| crystal | symmetry | system | theory | remark | calculated lowest direct bandgap [eV] | expt. |
|---|---|---|---|---|---|---|
| orthorhombic AlSc3YN5 | #44 | - | mBJ | - | 1.645 | - |
| rhombohedral NbTaLi2O6 | #148 | at 6 GPa | HSE06@PBE | - | 5.021 | - |
| PbSe | Cmcm | on the lattice of PbS | r²SCAN+rVV10 | doubtful | 1.192 | unstrained PbSe (rocksalt, Fm-3m): smallest direct gap 0.29 eV (300 K) |
| 4H-SnS2 | P63mc | +1.6% biaxial strain in the (0001) plane, other dimensions held | HSE06 | - | 2.275 | unstrained SnS2 (CdI2 type (C6), P-3m1): smallest direct gap 2.88 eV (direct transition, optical absorption) |
| tetragonal MgGeSi2N4 | #82 | at 8 GPa | r²SCAN | doubtful: the gap is so narrow that the bands may be crossed or inverted | 1.305 | - |
| matlockite (PbFCl) | #129 | - | HSE06 | - | 4.645 | optical gap 4.59 eV (single crystal, transmission edge) |
| orthorhombic indium monochloride (InCl) | #63 | [010] axis strained uniaxially by +2.4% | r²SCAN | - | 1.286 | - |
| Cu2AlGaS4 | P-3m1 | - | PBEsol0 | - | 2.511 | - |
| NaLiTa2O6 | Pmm2 | - | r²SCAN+rVV10 | - | 2.801 | - |
| trigonal lanthanum scandium oxide (LaScO3) | #156 | at 2 GPa | GW (G0W0@PBE) | - | 5.630 | LaScO3 (Pnma) at ambient pressure: band gap 6.0 eV (onset of optical conductivity) |
| cubic calcium monotelluride (CaTe) | #225 | cell parameters taken from SrTe | HSE06 | - | 3.272 | - |
| tetragonal HgSeWO6 | #113 | - | PBE0@PBE | - | 4.631 | - |
| rhombohedral cadmium zirconate (CdZrO3) | #161 | - | HSE06@PBE | - | 4.169 | - |
| Cs2HfI6 | Fm-3m | +3% biaxial strain in the (110) plane, other dimensions held | PBE0@PBE | - | 4.028 | - |
| tetragonal tantalum dioxide fluoride (TaO2F) | #123 | [110] axis strained uniaxially by +1.5% | PBEsol | - | 2.302 | unstrained TaO2F (Pm-3m): optical gap 4.1 eV (powder, diffuse reflectance) |
| monoclinic lanthanum metaborate (LaB3O6) | #5 | - | GW (G0W0@PBE) | doubtful | 10.17 | - |
| monoclinic SnMgGe2N4 | #8 | at 10 GPa | PBEsol | - | 1.405 | - |
| trigonal AuAg3I4 | #156 | (0001) biaxial strain, ε = -1.5% | PBE+D3 | - | 0.931 | - |
| Cu3TaSe4 | P-43m | - | HSEsol | - | 2.926 | - |
| tetragonal MoLaCsO5 | #129 | at 3 GPa | LDA | - | 3.139 | - |
| monoclinic Ca2Mg4AsBi3 | #8 | - | SCAN | - | 0.669 | - |
| rhombohedral ZnMgO2 | #160 | (0001) biaxial strain, ε = +0.5% | GW (G0W0@PBEsol) | - | 3.224 | ZnMgO2 (alloy, P63mc): band gap 4.5 eV (film) |
| orthorhombic HfSn2SiO8 | #35 | cell parameters taken from Sn2GeSiO8 | PBEsol | - | 2.651 | - |
| tetragonal Ti2CaBaO6 | #123 | - | HSE06 | - | 3.651 | - |
| trigonal ZnCdSe2 | #156 | - | HSE06@PBE | - | 1.533 | ZnCdSe2 (alloy, F-43m): band gap 2.1 eV (experimental value quoted from Adachi's 2009 compilation) |
| rhombohedral BiNbLi2O6 | #146 | [1-100] axis strained uniaxially by -2.4% | r²SCAN+rVV10 | - | 1.917 | - |
| cubic potassium hexachloroniobate(V) (KNbCl6) | #216 | - | PBEsol | - | 2.021 | - |
| Ga3AlN4 | Cm | +1% biaxial strain in the (100) plane | HSE06@PBE | - | 3.335 | Ga3AlN4 (alloy, P63mc): band gap 3.95 eV (film, 106 nm, 300 K, spectroscopic ellipsometry) |
| trigonal Ga3Sc2YN6 | #156 | - | PBEsol | - | 1.293 | - |
| tetragonal hafnium zirconate (HfZrO4) | #115 | sheared by +2.4% between the [001] and [110] axes | r²SCAN | - | 4.938 | - |
| trigonal SnSi3C4 | #156 | - | HSE06@PBE | - | 3.582 | - |
| trigonal rubidium hexafluorostannate(IV) (Rb2SnF6) | #164 | - | HSE06@PBE | - | 7.773 | - |